{"formula": "Na3(BF4)I2", "sg": "Cmc21", "xc": "DFT-PBE", "volume [A^3/atom]": 31.2}
{"formula": "Ti2SnN", "sg": "R-3m", "xc": "DFT-r2SCAN", "volume [A^3/atom]": 14.7}
{"formula": "V2B4O11", "sg": "P1", "xc": "r²SCAN+U", "volume [A^3/atom]": 29.7}
{"formula": "Rb3Mg2PbBi3", "sg": "Cmme", "xc": "r²SCAN+rVV10", "volume [A^3/atom]": 37.6}
{"formula": "BaPb2WO6", "sg": "R3", "xc": "r²SCANh", "volume [A^3/atom]": 16.1}
{"formula": "Pt3VO8", "sg": "P2/m", "xc": "DFT-r2SCAN", "volume [A^3/atom]": 10.6}
{"formula": "CaZr(BO3)2 (calcium zirconium borate)", "sg": "P63/m", "xc": "DFT-r2SCAN", "volume [A^3/atom]": 11.5}
{"formula": "Tb2Rh3Si", "sg": "R-3m", "xc": "DFT-r2SCAN", "volume [A^3/atom]": 17.2}
{"formula": "Ti2Si", "sg": "Pnma", "xc": "DFT-PBE", "volume [A^3/atom]": 15.9}
{"formula": "Ba2MnPtO6", "sg": "P-6m2", "xc": "r²SCAN+U", "volume [A^3/atom]": 14.5}
{"formula": "Cs2TlSrBr5", "sg": "P-1", "xc": "DFT-r2SCAN", "volume [A^3/atom]": 47.6}
{"formula": "RbAuO2", "sg": "Cmcm", "xc": "DFT-r2SCAN", "volume [A^3/atom]": 21.7, "experimental value": "volume = 20.89 Å³/atom (diffraction)"}
{"formula": "Sc2Zr5O13", "sg": "P1", "xc": "DFT-PBE", "volume [A^3/atom]": 11.7}
{"formula": "Rh3Sn", "sg": "I4/mmm", "xc": "DFT-r2SCAN", "volume [A^3/atom]": 15.1}
{"formula": "Li5Ni2NbO8", "sg": "P2/c", "xc": "DFT-r2SCAN", "volume [A^3/atom]": 8.8}
{"formula": "Mn3Fe2O2F8", "sg": "P42/mnm", "xc": "r²SCAN+U", "volume [A^3/atom]": 12.2}
{"formula": "Bi2GaTe3Cl3", "sg": "R-3", "case": "spin-unpolarized", "xc": "r²SCAN+rVV10", "volume [A^3/atom]": 30.3}
{"formula": "LaBiO2Cl2", "sg": "P4/nmm", "xc": "r²SCANh", "volume [A^3/atom]": 19.2}
{"formula": "RbCuBr3", "sg": "Pm-3m", "xc": "r²SCAN+rVV10", "volume [A^3/atom]": 26.6}
{"formula": "Na5CoO4", "sg": "C2", "xc": "DFT-r2SCAN", "volume [A^3/atom]": 13.5, "experimental value": "Na5CoO4 (Pbca): volume = 14.00 Å³/atom (diffraction)"}
{"formula": "BiHgO2I", "sg": "Pnma", "xc": "r²SCAN+rVV10", "volume [A^3/atom]": 22.4}
{"formula": "Sr2Ta2Mo2O13", "sg": "Fmm2", "xc": "DFT-r2SCAN", "volume [A^3/atom]": 13.2}
{"formula": "SrSO4·2H2O", "sg": "C2/c", "xc": "r²SCAN+rVV10", "volume [A^3/atom]": 11.0}
{"formula": "Lu2BiOF7", "sg": "P1", "xc": "DFT-HSE06", "volume [A^3/atom]": 13.4}